DFT results

Compound, Symmetry, Theory, Result, expt.
SiS2, P42/nmc, r2SCAN+rVV10, density-of-states mass of the electrons 0.59 mₑ; electron mass in the lightest direction 0.29 mₑ; electron mass in the heaviest direction 2.54 mₑ; electrons' distance to the next band at their edge 0.29 eV; density-of-states mass of the holes 5.72 mₑ; hole mass in the lightest direction 0.64 mₑ, -
InTeCl, Pnnm, r2SCAN+rVV10, density-of-states mass of the electrons 0.27 mₑ; electron mass in the lightest direction 0.18 mₑ; electron mass in the heaviest direction 0.39 mₑ; electrons' distance to the next band at their edge 0.52 eV; density-of-states mass of the holes 2.02 mₑ; hole mass in the lightest direction 0.70 mₑ, -
TlFeF4, P4/mmm, DFT (r2SCAN), density-of-states mass of the electrons 33.42 mₑ; electron mass in the lightest direction 30.87 mₑ; electrons' distance to the next band at their edge 0.17 eV; density-of-states mass of the holes 8.74 mₑ; hole mass in the lightest direction 2.58 mₑ; hole mass in the heaviest direction 17.73 mₑ, -
elpasolite Cs2AgBiCl6, -, DFT (r2SCAN), density-of-states mass of the electrons 0.98 mₑ; electron mass in the lightest direction 0.39 mₑ; electron mass in the heaviest direction 0.39 mₑ; electrons' distance to the next band at their edge 1.95 eV; density-of-states mass of the holes 1.25 mₑ; hole mass in the lightest direction 0.49 mₑ, -
CaBiO3, R3, r2SCAN+rVV10, density-of-states mass of the electrons 1.53 mₑ; electron mass in the lightest direction 0.69 mₑ; electron mass in the heaviest direction 0.72 mₑ; electrons' distance to the next band at their edge 3.44 eV; density-of-states mass of the holes 7.59 mₑ; hole mass in the lightest direction 1.14 mₑ, -
MnGe3Te4, P3m1, r2SCAN+rVV10, density-of-states mass of the electrons 1.59 mₑ; electron mass in the lightest direction 0.45 mₑ; electron mass in the heaviest direction 1.40 mₑ; electrons' distance to the next band at their edge 0.16 eV; density-of-states mass of the holes 0.07 mₑ; hole mass in the lightest direction 0.04 mₑ, -
FePS, P21/c, DFT (r2SCAN), density-of-states mass of the electrons 2.251 mₑ; electron mass in the lightest direction 1.15 mₑ; electron mass in the heaviest direction 3.71 mₑ; electrons' distance to the next band at their edge 0.54 eV; density-of-states mass of the holes 4.75 mₑ; hole mass in the lightest direction 1.219 mₑ, -
KMn2AsSe, I4mm, DFT (r2SCAN), density-of-states mass of the electrons 2.24 mₑ; electron mass in the lightest direction 1.38 mₑ; electron mass in the heaviest direction 1.71 mₑ; electrons' distance to the next band at their edge 0.25 eV; density-of-states mass of the holes 1.73 mₑ; hole mass in the lightest direction 0.32 mₑ, -
BaCd2As2, P-3m1, r2SCAN+rVV10, density-of-states mass of the electrons 0.18 mₑ; electron mass in the lightest direction 0.10 mₑ; electron mass in the heaviest direction 0.32 mₑ; electrons' distance to the next band at their edge 0.04 eV; density-of-states mass of the holes 0.46 mₑ; hole mass in the lightest direction 0.10 mₑ, -
Ga4P4Se3S13, P1, r2SCAN+rVV10, density-of-states mass of the electrons 1.62 mₑ; electron mass in the lightest direction 0.76 mₑ; electron mass in the heaviest direction 3.27 mₑ; electrons' distance to the next band at their edge 0.14 eV; density-of-states mass of the holes 1.19 mₑ; hole mass in the lightest direction 0.93 mₑ, -
CaMg2As2, P-3m1, DFT (r2SCAN), density-of-states mass of the electrons 1.62 mₑ; electron mass in the lightest direction 0.29 mₑ; electron mass in the heaviest direction 2.35 mₑ; electrons' distance to the next band at their edge 2.06 eV; density-of-states mass of the holes 0.56 mₑ; hole mass in the lightest direction 0.20 mₑ, -
BaMn2As2, I4/mmm, r2SCAN+rVV10, density-of-states mass of the electrons 0.62 mₑ; electron mass in the lightest direction 0.28 mₑ; electron mass in the heaviest direction 0.96 mₑ; electrons' distance to the next band at their edge 0.50 eV; density-of-states mass of the holes 1.56 mₑ; hole mass in the lightest direction 0.45 mₑ, -
3R-MoTe2, R3m, r2SCAN+D4, "density-of-states mass of the electrons 2.75 mₑ; electrons' least distance to the next band, among the states near their edge 0.57 eV; electron mass in the lightest direction 0.65 mₑ; electron mass in the heaviest direction 0.86 mₑ; electrons' distance to the next band at their edge 0.71 eV; density-of-states mass of the holes 1.43 mₑ", -
NaCuZrS3, Cmcm, DFT (r2SCAN), density-of-states mass of the electrons 1.64 mₑ; electron mass in the lightest direction 0.31 mₑ; electron mass in the heaviest direction 6.07 mₑ; electrons' distance to the next band at their edge 0.13 eV; density-of-states mass of the holes 1.69 mₑ; hole mass in the lightest direction 0.30 mₑ, -
BaHfSe3, Pnma, r2SCAN+rVV10, density-of-states mass of the electrons 0.50 mₑ; electron mass in the lightest direction 0.23 mₑ; electron mass in the heaviest direction 0.53 mₑ; electrons' distance to the next band at their edge 0.07 eV; density-of-states mass of the holes 0.89 mₑ; hole mass in the lightest direction 0.61 mₑ, -
NbTe4I, P-1, r2SCAN+D4, "density-of-states mass of the electrons 2.12 mₑ; electrons' least distance to the next band, among the states near their edge 0.62 eV; electron mass in the lightest direction 0.36 mₑ; electron mass in the heaviest direction 2.35 mₑ; electrons' distance to the next band at their edge 1.12 eV; density-of-states mass of the holes 0.99 mₑ", -
RbSbO2, C2/c, DFT (r2SCAN), density-of-states mass of the electrons 1.08 mₑ; electron mass in the lightest direction 0.66 mₑ; electron mass in the heaviest direction 1.80 mₑ; electrons' distance to the next band at their edge 1.59 eV; density-of-states mass of the holes 7.05 mₑ; hole mass in the lightest direction 1.15 mₑ, -
Na3Ge3AsP2, P3m1, DFT (r2SCAN), density-of-states mass of the electrons 0.96 mₑ; electron mass in the lightest direction 0.233 mₑ; electron mass in the heaviest direction 0.462 mₑ; electrons' distance to the next band at their edge 0.74 eV; density-of-states mass of the holes 3.463 mₑ; hole mass in the lightest direction 0.17 mₑ, -
YScAu2Sn2, P-4m2, r2SCAN+rVV10, density-of-states mass of the electrons 1.24 mₑ; electron mass in the lightest direction 0.36 mₑ; electron mass in the heaviest direction 0.52 mₑ; electrons' distance to the next band at their edge 0.00 eV; density-of-states mass of the holes 1.23 mₑ; hole mass in the lightest direction 0.44 mₑ, -
LiCaN, Pnma, DFT (r2SCAN), density-of-states mass of the electrons 0.32 mₑ; electron mass in the lightest direction 0.30 mₑ; electron mass in the heaviest direction 0.37 mₑ; electrons' distance to the next band at their edge 0.77 eV; density-of-states mass of the holes 3.90 mₑ; hole mass in the lightest direction 1.33 mₑ, -
LiBO2, I-42d, DFT (r2SCAN), density-of-states mass of the electrons 0.54 mₑ; electron mass in the lightest direction 0.47 mₑ; electron mass in the heaviest direction 0.58 mₑ; electrons' distance to the next band at their edge 0.97 eV; density-of-states mass of the holes 4.65 mₑ; hole mass in the lightest direction 1.62 mₑ, -
tetragonal PbBi2Nb2O9, -, DFT (r2SCAN), density-of-states mass of the electrons 1.64 mₑ; electron mass in the lightest direction 0.32 mₑ; electrons' distance to the next band at their edge 0.00 eV; density-of-states mass of the holes 2.49 mₑ; hole mass in the lightest direction 0.58 mₑ; holes' distance to the next band at their edge 0.74 eV, -
cubic GaP, -, DFT (r2SCAN), density-of-states mass of the electrons 1.299 mₑ; electron mass in the lightest direction 0.34 mₑ; electron mass in the heaviest direction 0.34 mₑ; electrons' distance to the next band at their edge 0.58 eV; density-of-states mass of the holes 1.392 mₑ; hole mass in the lightest direction 0.406 mₑ, "electron mass = 0.35 m_e (zincblende), hole mass = 0.5 m_e (zincblende, 300 K)"
SbBr3, P63, r2SCAN+D3, density-of-states mass of the electrons 1.831 mₑ; electron mass in the lightest direction 0.631 mₑ; electron mass in the heaviest direction 1.042 mₑ; electrons' distance to the next band at their edge 0.46 eV; density-of-states mass of the holes 10.602 mₑ; hole mass in the lightest direction 3.166 mₑ, -
3R-AgFeO2, -, DFT (r2SCAN), density-of-states mass of the electrons 2.187 mₑ; electron mass in the lightest direction 0.635 mₑ; electron mass in the heaviest direction 4.868 mₑ; electrons' distance to the next band at their edge 0.39 eV; density-of-states mass of the holes 5.192 mₑ; hole mass in the lightest direction 1.667 mₑ, -
SrTa2N4, P2/c, r2SCAN+rVV10, density-of-states mass of the electrons 1.30 mₑ; electron mass in the lightest direction 0.53 mₑ; electron mass in the heaviest direction 1.23 mₑ; electrons' distance to the next band at their edge 0.15 eV; density-of-states mass of the holes 0.97 mₑ; hole mass in the lightest direction 0.23 mₑ, -
Hg3Se2Br2, P-4m2, r2SCAN+rVV10, density-of-states mass of the electrons 0.07 mₑ; electron mass in the lightest direction 0.07 mₑ; electron mass in the heaviest direction 0.12 mₑ; electrons' distance to the next band at their edge 2.40 eV; density-of-states mass of the holes 1.59 mₑ; hole mass in the lightest direction 0.61 mₑ, -
scotlandite (PbSO3), -, DFT (r2SCAN), density-of-states mass of the electrons 0.972 mₑ; electron mass in the lightest direction 0.545 mₑ; electron mass in the heaviest direction 1.615 mₑ; electrons' distance to the next band at their edge 0.47 eV; density-of-states mass of the holes 2.549 mₑ; hole mass in the lightest direction 1.195 mₑ, -
Cd9Te8Cl2, C2, r2SCAN+rVV10, density-of-states mass of the electrons 0.15 mₑ; electron mass in the lightest direction 0.14 mₑ; electron mass in the heaviest direction 0.17 mₑ; electrons' distance to the next band at their edge 1.54 eV; density-of-states mass of the holes 3.30 mₑ; hole mass in the lightest direction 0.64 mₑ, -
FeHfTe, F-43m, r2SCAN+rVV10, density-of-states mass of the electrons 3.69 mₑ; electron mass in the lightest direction 0.74 mₑ; electron mass in the heaviest direction 0.74 mₑ; electrons' distance to the next band at their edge 1.07 eV; density-of-states mass of the holes 4.29 mₑ; hole mass in the lightest direction 1.10 mₑ, -
CdZrO3, R-3, r2SCAN+rVV10, density-of-states mass of the electrons 0.56 mₑ; electron mass in the lightest direction 0.41 mₑ; electron mass in the heaviest direction 0.69 mₑ; electrons' distance to the next band at their edge 1.79 eV; density-of-states mass of the holes 10.44 mₑ; hole mass in the lightest direction 1.83 mₑ, -
ZnP2, I4122, r2SCAN+rVV10, density-of-states mass of the electrons 0.41 mₑ; electron mass in the lightest direction 0.12 mₑ; electron mass in the heaviest direction 0.77 mₑ; electrons' distance to the next band at their edge 1.60 eV; density-of-states mass of the holes 0.29 mₑ; hole mass in the lightest direction 0.23 mₑ, "ZnP2 (P21/c): hole mass = 4.27 m_e (along a, exciton reflectivity and transmission spectra)"